DFT results

Q: What does PBE give for B2 TiCo (Pm3̄m)?
A: The ΔEf is -0.40 eV atom⁻¹.
As measured, it has a formation enthalpy of -82.6 kJ/mol (298 K, direct synthesis calorimetry).

Q: What does LDA give for zinc-blende GaSb (F4̄3m)?
A: The cell volume per atom is 27.6 Å³/atom.

Task: estimate the LDA result for a (110) slab of zinc-blende InP (d_slab = 4.2 Å) (remark: doubtful: it includes the strain energy of another functional's geometry).
Answer: surface energy γ 0.63 J/m2
Measurements on the (110) surface of InP (F-43m) find a surface energy of 0.86 J/m² (single crystal, (110) face, indentation bend fracture).

Task: estimate the PBEsol result for a neutral As-site vacancy in zinc-blende InAs (32-atom host supercell).
Answer: mean radial displacement of the defect's first coordination shell (positive outward) -0.311 Å and maximum atomic displacement in the host lattice 0.311 Å

Q: What does rev-vdW-DF2 give for HfPtS₄ (P2/m) (remark: doubtful: the cell's symmetry or starting geometry may have kept it from a lower structure)?
A: The average nearest-neighbour interatomic distance is 2.452 Å and the mean interlayer d-spacing is 5.736 Å.

Q: What does PBE give for a (111) slab of L12 MnNi₃ (d_slab = 4.1 Å)?
A: The average nearest-neighbour interatomic distance is 2.455 Å, the film thickness t from the outermost nuclear positions is 2.268 Å and the minimum interatomic distance is 2.431 Å.

Q: What does LDA give for Ta substituting for Nb in a sheet of Nb2CS2 (1 in 14)?
A: The unit cell dimension a is 3.222 Å, the out-of-plane distance between the outermost atoms is 5.621 Å, the mean dopant-site bond length (CN = 6) is 2.326 Å and the relative change in area per atom is 0.020 %.

Task: estimate the SevenNet-0 (machine-learned potential) result for Ti₂TaVO₈ (P1).
Answer: compression modulus 182 GPa

Q: What does PET-OMat-S (machine-learned potential) give for a (112̄0) slab of MoP (P6̄m2) (d_slab = 9.6 Å)?
A: The surface energy γ is 2.28 J/m2.

Q: What does LDA give for a (100) slab of MgSb₂ (P2₁/m) (d_slab = 9.1 Å) (remark: doubtful: it includes the strain energy of another functional's geometry)?
A: The surface energy γ is 0.58 J/m2.

Task: estimate the MS2 result for an atomically thin sheet of ordered AlTe₀.₅Se₀.₅ (remark: doubtful).
Answer: electron affinity (EA) 3.61 eV

Q: What does rVV10 give for an atomically thin sheet of C (Fmmm) (N = 2 layers)?
A: The minimum optical phonon frequency ω_min at the Γ point (imaginary modes negative) is -29.13 cm⁻¹.

Q: What does PBE give for a (010) slab of ordered W₀.₅Mo₀.₅ (Cmmm) (d_slab = 6.7 Å)?
A: The work function is 4.71 eV.

Task: estimate the PBEsol result for ordered Cd₀.₄Zn₀.₆S (Cm).
Answer: unit cell dimension a 6.754 Å, unit-cell parameter b 3.900 Å and length of lattice vector c 16.31 Å

Task: estimate the PET-OMat-S (machine-learned potential) result for AgCuS₂ (P2₁/c) (remark: doubtful: it relaxed to a cell whose proportions differ from the given one's by over 8%).
Answer: cell volume per atom 18.8 Å³/atom

Task: estimate the PBEsol result for a (110) slab of NiCu₃ (Pmmm) (d_slab = 4.1 Å) (remark: doubtful).
Answer: density of states within about 0.2 eV of the Fermi energy 0.695 states/eV per atom